Within DFT (PBEsol), orthorhombic ordered Sn$_{0.375}$Si$_{0.125}$Ge$_{0.5}$ in Amm2 is found to have a formation energy of 0.09 eV atom⁻¹.

monoclinic Au$_3$Sn$_6$BiSb$_2$ in C2/m (+1.5% strain along [001], no Poisson relaxation) was studied in DFT (r2SCAN) (remark: without LO-TO splitting), where its highest Γ-point phonon frequency equals 121 cm^-1.

Within rSCAN, rock-salt NaBr in Fm-3m (+2% uniaxial strain along [110]) is found to have an orientationally averaged effective hole mass (harmonic average) of 1.067 m_e.

rhombohedral Na$_2$TaBiO$_6$ in R3 ((10$\bar{1}$0) plane strained biaxially by +1.6%, remaining dimensions unchanged) was studied in DFT (PBEsol) (remark: without LO-TO splitting), where its highest Γ-point phonon frequency equals 772 cm^-1.

Within DFT (PBEsol), orthorhombic ordered Mg$_{0.25}$Cd$_{0.75}$O in Pmmm is found to have a volume of 12.2 Å3/atom.

K3Sc2AlSb3H3 in R3 was studied in DFT (PBEsol), where its computed band gap E$_g$ equals 1.50 eV.

Zn2Si in Fm-3m was studied in hybrid DFT (HSE06) (remark: without LO-TO splitting), where its highest Γ-point phonon frequency equals 231 cm^-1.

CdPbGeO4 in Pmc21 was studied in DFT (PBEsol), where its Θ$_D$ (elastic) equals 284.2 K.

In experiments on unstrained RuGe (B20 cubic, P213), the band gap is 0.15 eV (ceramic, electrical resistivity). Within optB88-vdW, rhombohedral RuGe in R$\bar{3}$m (same cell size and shape as PtGe) is found to have a computed band gap E$_g$ of 0.00 eV.

trigonal PbCdSnS$_3$ in P3m1 was studied in vdW-DF3-opt1, where its computed band gap E$_g$ equals 0.35 eV.

monoclinic KRbLaYTeS$_3$ in Pm was studied in HISS, where its volume equals 30.8 Å3/atom.

rhombohedral KSr$_2$O$_6$I in R$\bar{3}$ was studied in hybrid DFT (HSE06), where its computed band gap E$_g$ equals 4.69 eV.